Calculated properties

We ran PET-OMat-S (machine-learned potential) on tetragonal Fe2B in #140 and found that its formation enthalpy is -0.31 eV atom⁻¹. In experiments on Fe2B (I4/mcm), the formation enthalpy is -66.89 kJ/mol (powder, 298 K).

We ran PBE on Sn2Si5Ge7 in Imm2 (Imm2 order with 29% unlike pairs) (remark: doubtful: it includes the strain energy of another functional's geometry) and found that its formation enthalpy is 0.08 eV atom⁻¹.

When trigonal WTaSSe3 in #156 is calculated with r2SCAN (remark: doubtful: it includes the strain energy of another functional's geometry), the formation enthalpy is -0.82 eV atom⁻¹.

When rhombohedral AlB5N6 in #155 is calculated with LDA (remark: doubtful: it includes the strain energy of another functional's geometry), the formation enthalpy is -1.36 eV atom⁻¹.

When rhombohedral TiNbCP in #160 is calculated with r2SCAN (remark: doubtful: it includes the strain energy of another functional's geometry), the formation enthalpy is -0.88 eV atom⁻¹.

We ran PBE on Ti2Fe4PbC in R-3m (remark: doubtful: it includes the strain energy of another functional's geometry) and found that its formation enthalpy is 0.40 eV atom⁻¹.

We ran r2SCAN on TiWO5 in Pmn21 (remark: doubtful: it includes the strain energy of another functional's geometry) and found that its formation enthalpy is -2.66 eV atom⁻¹.

When orthorhombic TiNiGeSi in #31 is calculated with r2SCAN, the formation enthalpy is -0.39 eV atom⁻¹.

When monoclinic Pt2InSb in #11 is calculated with r2SCAN (remark: doubtful: it includes the strain energy of another functional's geometry), the formation enthalpy is -0.41 eV atom⁻¹.

We ran RPBE on orthorhombic La2CdPb in #38 and found that its formation enthalpy is -0.43 eV atom⁻¹.

When LiPdIn2 in Fm-3m is calculated with vdW-DF, the formation enthalpy is -0.38 eV atom⁻¹.

When orthorhombic SrPbZr2S6 in #25 is calculated with r2SCAN, the formation enthalpy is -1.62 eV atom⁻¹.

We ran PBEsol on Sr2NbTiO6 in I4/m and found that its formation enthalpy is -3.14 eV atom⁻¹.

When tetragonal Cs3Cu2FeF9 in #123 is calculated with PBE+U, the formation enthalpy is -2.48 eV atom⁻¹.

When orthorhombic Gd2TlP2 in #36 is calculated with PBE+U, the formation enthalpy is -0.81 eV atom⁻¹.

When Pd2RuCoGe2 in P-6m2 is calculated with SevenNet-l3i5 (machine-learned potential), the formation enthalpy is -0.21 eV atom⁻¹.